Q: What does GGA-PBE give for beta-CdP2 [P43212]?
A: The ΔE_f is -0.16 eV/atom.

Q: What does r²SCAN give for TiSiN2O [P21] (+1.5% biaxial strain in the (001) plane)?
A: The length of lattice vector a is 5.669 Å, the cell length b is 5.096 Å, the length of lattice vector c is 5.596 Å, the D_calc is 2.790 g/cm3, the mean nearest-neighbor separation is 1.715 Å and the shortest Si–neighbor distance in the first coordination shell is 1.638 Å.

Task: estimate the rev-vdW-DF2 result for WMoSe4 [P-3m1] (at 6 GPa).
Answer: average electron effective mass 0.45 m_0

Task: estimate the GGA-PBEsol result for Sr2HfRuO6 [P4/mbm].
Answer: density of electronic states g(E) within roughly 0.4 eV on either side of the Fermi level 0.283 states/eV per atom, spin polarisation of the electronic states near the Fermi level -35.26 % and maximum local spin moment 1.029 Bohr magnetons

Task: estimate the r²SCAN result for HfTiC2 [P-6m2] (remark: doubtful: it includes the strain energy of another functional's geometry).
Answer: ΔE_f -0.88 eV/atom

Q: What does GGA-PBE give for brownmillerite Sr2In2O5 [Ima2] (+1.6% uniaxial strain along [100], other dimensions held)?
A: The average electron effective mass is 0.27 m_0.

Experimentally, unstrained BaMnSb2 (I4/mmm) has a volume of 31.22 Å³/atom (diffraction).
Task: estimate the SevenNet-0 (machine-learned potential) result for BaMnSb2 [I4/mmm] (-0.75% uniaxial strain along [110]).
Answer: atomic volume 31.0 Å³ per atom

Task: estimate the GGA-PBE result for A15 Ti3Ir (-3% biaxial strain in the (111) plane).
Answer: density of electronic states g(E) within roughly 0.2 eV on either side of the Fermi level 1.237 states/eV per atom, E(ε) − E(0) 11.57 meV per atom and average in-plane normal stress (+ tensile, − compressive) -5.893 GPa

Experimentally, unstrained CoTiO3 (ilmenite, R-3) has an ordered moment of 3.08 μB (for Co, 1.5 K, neutron powder diffraction).
Task: estimate the GGA-PBE result for cobalt titanium trioxide (CoTiO3) [R-3] (+1.5% biaxial strain in the (10-10) plane).
Answer: maximum local spin moment 2.453 Bohr magnetons, E(ε) − E(0) 3.696 meV per atom and average in-plane normal stress (+ tensile, − compressive) 3.810 GPa

Q: What does GGA-PBEsol give for In3GaO6 [R3] (-1.6% biaxial strain in the (0001) plane)?
A: The E(ε) − E(0) is 7.078 meV per atom and the average in-plane normal stress (+ tensile, − compressive) is -5.693 GPa.

In the lab, SnO2 (rutile, P42/mnm) shows a band gap of 3.8 eV (powder, UV-vis-NIR diffuse reflectance).
Q: What does LDA (VWN) give for fluorite-type SnO2 [Fm-3m]?
A: The calculated minimum vertical band gap is 1.735 eV.

Task: estimate the LDA result for Ga2TeSe [R3m] (-1.2% biaxial strain in the (0001) plane) (remark: without LO-TO splitting).
Answer: maximum zone-center phonon frequency (no LO-TO splitting) 300 cm-1